First-principles data

DFT-PBE run on rhenium chromium oxide (ReCrO4) (space group Immm) finished: cell volume per atom = 11 Å³/atom [expt.: ReCrO4 (C2/m): volume = 10.23 Å³/atom (diffraction)]
DFT-PBE run on O3-NaCoO2 finished: calculated lowest direct band-gap energy E_dir = 0.980 eV